Task: estimate the r²SCAN+rVV10 result for Hf0.5Zr0.5O2 in the polar orthorhombic Pca2_1 structure doped with Ge at 6.25% of cation sites and containing uncompensated O vacancies at 3.12% of O sites (zero external stress, random alloy modelled by one Hf15Zr15Ge2O62 SQS).
Answer: density ρ 7.989 g/cc and effective IR-active phonon frequency 287 cm⁻¹

Task: estimate the PBEsol on rescaled r²SCAN geometries result for an additional O atom in a-Ir45Ta55 (in one cell, at the most stable site, with nearby atoms Ta 2.10, Ta 2.12, Ta 2.12, Ta 2.29, Ta 2.34 Å away, without zero-point energy) (remark: not checked against measurements; a learned potential made the glass).
Answer: lowest site solution energy per atom referenced to gaseous O2 in its triplet state -3.96 eV

Task: estimate the r²SCAN+rVV10 with PBEsol's Born charges and ε∞ result for CaTiO3 perovskite ((001) film at -1% biaxial strain, space group Pm, pseudocubic axes a ≤ b, single domain at 0 K and fixed strain) (remark: this method missed its lab check; functionals disagree on whether it's polar; seems to include a switch that may be irreversible; the cell is polar, so this may be a frozen ferroelectric's response; r2SCAN+rVV10 overestimates undoped CaTiO3's permittivity).
Answer: out-of-plane dielectric constant between fields of ±1 MV/cm 237, out-of-plane induced polarization at 1 MV/cm (stiffer sense) 10.13 μC/cm² and out-of-plane energy storage density at 1 MV/cm (stiffer polarity) 4.05 J/cm³

Q: What does transition-state theory on optB88-vdW//r²SCAN+rVV10 give for the reaction Si-H* + MoO2Cl2 → Si-MoO2Cl* + HCl at a full inhibitor layer of butylphosphonic acid (bound by BuPO3H2 + H* → PC4H10O3* + H2; 5.1 per nm²), less one molecule per cell, on Si(100)-(2×1), with one H on each dimer atom (1.18 nm² cell, gas at 10 Pa) (remark: not checked against measurements; a higher saddle may lie on the way; from a constrained structure, not a true saddle; the true top may be higher; with estimated vibrations)?
A: The decadic logarithm of the rate coefficient in s⁻¹ for reaction out of the adsorbed state at 400 °C is -8.5.

Task: estimate the B3LYP-D4/C-PCM with no outer waters result for the uncharged aqueous species [Zn(HO2)2(H2O)3] (trigonal bipyramidal, singlet, ligand bound by 2 O, protonated at O ×2; ligand, in any protonation state: peroxide).
Answer: r(O–H) for the most positive H 0.972 Å, ZPE 279.9 kJ mol⁻¹ and coordination number of zinc 5

Q: What does rev-vdW-DF2 on r²SCAN+rVV10 geometries give for the reaction Si-O + H2O → Si-OH + H-O of one molecule with one Si-O bond in normal-density amorphous SiO2 generated by bond switching (at a typical Si–O–Si linkage of 156°, breaking bond 1.6 Å, target Si bonded to 4 O, leaving O to 2 Si) (remark: barely checked against measurements; the glass is a bond-switching model; probably about 0.2 eV too low, to judge by coupled cluster on molecules)?
A: The ΔE‡ (relative to the separated gas molecule and glass) is 1.50 eV and the activation barrier ΔE‡ referenced to the molecule's most stable precursor state at the bond is 1.92 eV.

Q: What does r²SCAN ΔSCF give for a Zn atom (neighbours O at 1.95, 1.95, 1.98 and 2.02 Å; nearest metal In at 2.97 Å; 3.88 Å from the defect) at interstitial H (charge +1; as a hydroxyl; nearest metals Zn at 2.3 Å, Zn at 2.6 Å, Zn at 2.6 Å, Zn at 2.7 Å and Ga at 2.8 Å) in amorphous InGaZnO4 (remark: not checked against measurements; a learned potential made the glass; without the cell's charged background, about 0.2 eV higher per unit of positive charge)?
A: The XPS chemical shift ΔEb of the Zn 2p level relative to its mean in the defect-free film is 0.21 eV.

Task: estimate the harmonic transition-state theory on rev-vdW-DF2 result for the surface reaction cyclo[CH(SiH2)CHCHCHCH]* → (C5H5)* + SiH2* over the Ni/Si-terminated (111) plane of NiSi (remark: this method missed its lab check on barriers; further bonds break past the saddle).
Answer: log10 kf(200 °C) in s⁻¹ 9.0, log10 kf(300 °C) in s⁻¹ 9.8, log10 kf(400 °C) in s⁻¹ 10.3 and log10(k_rev/s⁻¹) at 300 °C, per site at unit coverages 6.4

Q: What does PBEsol + defect scattering theory give for magnesium at the copper position in tetragonal Al2 Cu1 (I4/mcm) (remark: not checked against measurements)?
A: The Tr(Δρ0)/(3c) (c → 0) is 1.90 μΩ cm per at.%.

Q: What does DD-PBE0 on HSE06 geometries give for Fe on Ga's site next to interstitial H in wurtzite GaN (P63mc) (charge 0, spin 2, about Cs symmetry, nucleus: Ga with 4 N at 1.93 to 1.95 Å, 3.24 Å from the atom with the most spin, mean of 2 alike)?
A: The nuclear quadrupole coupling constant (NQCC) of gallium-69 is -3.24 MHz and the net unpaired spin inside the atomic Voronoi polyhedron is 0.010 electrons.

Task: estimate the r²SCAN+rVV10 result for the ligand transfer F* + Hhfac → hfac* + HF, which hands hfac to the added Zr atom (originally bonded to 6 F) on β-phase ZrF4(100) with a single added ZrF4 unit (periodic surface cell, 1.54 nm² in area) (remark: this method missed its lab check on barriers; a lower path may exist; the saddle may be that of another motion).
Answer: intrinsic barrier from the adsorbed state 1.03 eV, transition-state energy vs. reactants at infinite separation -0.16 eV and Ea,rev (from the adsorbed products) 0.03 eV

Q: What does ωB97M-V//r²SCAN+rVV10 give for the reaction Al* + 3 F* + 3 SiCl4(g) → Al vacancy + AlCl3(g) + 3 SiFCl3(g) at a top Al atom (originally bonded to 3 O and 3 F) on (0001) surface of fluorinated α-Al2O3, 15.3 F atoms/nm² (periodic surface cell, 1.37 nm² in area) (remark: r2SCAN+rVV10 missed its lab check on which materials etch)?
A: The energy of the overall reaction per atom removed is 3.76 eV.

Task: estimate the optB88-vdW//rev-vdW-DF2 result for the CH2NH adsorbate on Co(0001) (remark: the same calculation in rev-vdW-DF2 missed its lab check).
Answer: adsorption energy (negative values indicate binding) -1.41 eV and E_f [CH4(g)/NH3(g)/H2(g) reference] 0.93 eV

Task: estimate the r²SCAN-D4//ωB97X-D3(BJ) result for the gas-phase dissociative ionization e⁻ + SiF3(NEt2) → SiF2(NEt2) + F⁺ + 2 e⁻ (remark: not checked against measurements).
Answer: thermodynamic threshold (T = 0 K) 24.33 eV

Q: What does r2SCAN meta-GGA give for nitrogen at the oxygen position complexed with an oxygen monovacancy in Mg1 O1 (lowest-energy configuration for each charge state) (remark: not checked against measurements)?
A: The (0/−1) defect level above the top of the valence band is 3.66 eV, the linear pressure coefficient of ε(0/-1) − E_VBM is 8 meV/GPa and the linear pressure coefficient of E_CBM − ε(0/-1) is 53 meV/GPa.

Task: estimate the r²SCAN-D4//ωB97X-D3(BJ) result for the reactant complex of the gas-phase reaction MoH2Cp2 + Si(OH)(NH2)3 → MoH(OSi(NH2)3)Cp2 + H2 (singlet; second reactant: a molecular model of a silanol on nitride; surface modeled: silicon nitride) (remark: not checked against measurements).
Answer: H_rel (298 K, separated reactants as zero) -36.3 kJ mol⁻¹

Q: What does PBE0-D3(BJ)//ωB97X-D3(BJ) give for the gas-phase dissociative electron attachment e⁻ + Si(O)MeCl → SiOCl + CH3⁻ (remark: not checked against measurements)?
A: The thermodynamic threshold (T = 0 K) is 3.65 eV.

Task: estimate the RPBE//r²SCAN+rVV10 result for a fluorinated rutile SnO2(110) slab (initially 4.7 terminal F nm⁻² and 4.7 μ-F nm⁻²) with 3.1 O nm⁻² exchanged for 2 F each (periodic surface cell, 1.29 nm² in area) (remark: a rebuilt layer, which a real surface needn't reach; sensitive to the slab's thickness).
Answer: change in the vacuum level from the unmodified surface, with potentials aligned deep in the slab 0.77 eV

Task: estimate the r²SCAN+rVV10 result for a surface Ge atom (bonded to 3 Si, and to Al of the adsorbate; 0.3 Å below the adsorbate-free surface's top heavy atom) beside reacted AlMe3 (split into C2H6Al (on Ge and Si) and CH3 (on Si)) on adsorbate-free (100) surface of Si0.5Ge0.5 with p(2×2)-ordered tilted dimers (adsorption density 0.82 nm⁻²) (remark: one random arrangement of the alloy; other products may be lower).
Answer: Ge-Si bond length (min) 2.42 Å, longest Ge–Si bond 2.57 Å and surface–adsorbate Ge–Al bond length 2.40 Å

Task: estimate the ωB97M-V//ωB97X-D3(BJ) result for gaseous CuCp(OH)⁻ (rearranged, anion of: (cyclopentadienyl)(hydroxo)copper).
Answer: spin multiplicity of the ground state 1

Q: What does r²SCAN+rVV10//rev-vdW-DF2 give for the reaction Mo(N(CH3)2)(NH3)* → Mo(N(CH3)2)* + NH3* on Mo/N-terminated β-Mo2N(001) (remark: the same calculation in rev-vdW-DF2 missed its lab check)?
A: The barrier height from the adsorbed reactant to the transition state is 0.70 eV.

Q: What does rev-vdW-DF2 give for SiF3 surface species on a TaSi2(10-12) slab with silicon termination?
A: The adsorbate net charge from Bader charge analysis is -0.41 e, the change in work function due to adsorption of one adsorbate per 1.53 nm² is 0.58 eV and the highest adsorbate normal-mode frequency (harmonic approximation) is 841 cm⁻¹.

Task: estimate the r²SCAN+rVV10 result for HfCl4 adsorbed on a full inhibitor layer of p-toluidine (bound by toluidine → C7H8N* + ½ H2; 2.0 per nm²) on bare tungsten(110) (1.48 nm² of surface per supercell).
Answer: d_min(Cl_molecule–H_inhibitor) 2.29 Å, d_min(Hf_molecule–C_inhibitor) 2.28 Å, z(Hf, precursor) − z(top heavy atom, undisturbed layer) 2.0 Å and total Bader charge of the adsorbed molecule -0.32 e

Task: estimate the optB88-vdW//rev-vdW-DF2 result for the (221) surface of CoSi2 (Fm-3m) (outer planes as cut: Co/Si2/Co/Si2 at depths of 0.0/0.4/0.9/1.3 Å) (remark: not checked against measurements).
Answer: E_vac − EF 4.85 eV
Experimentally, CoSi2 (Fm-3m) has a work function of 4.77 eV (photoemission in ultrahigh vacuum).